NaCl-type caesium fluoride, r2SCAN-optimized structure by PBE0 -> calculated band gap 8.01 eV [experimental value: band gap 9.9 eV]
o-lithium tetrahydridoborate by BLYP (remark: it relaxed far from the starting structure) -> calculated band gap 6.62 eV
h-yttrium manganate (P6₃cm) by B3LYP -> calculated band gap 2.88 eV [experimental value: optical gap 1.35 eV (powder, absorption edge)]
thorium(IV) oxide (Fm3̄m), r2SCAN-optimized structure by r²SCANh -> calculated band gap 5.81 eV [experimental value: band gap 5.4 eV (fluorite (cubic), single crystal, spectroscopic ellipsometry)]